DFT results

When RbGeI3 (Pm-3m) is measured, the volume is 43.07 Å³/atom (diffraction). Calculations on RbGeI$_{3}$ (rubidium germanium iodide) [No. 33] with r²SCAN+rVV10 yield an average volume per atom of 40.6 A^3/atom.

Experiment gives AlBaGeH (P3m1) a volume of 21.32 Å³/atom (300 K, diffraction). With r²SCANh, we obtain for AlBaGeH [No. 156] an average volume per atom of 21.4 A^3/atom.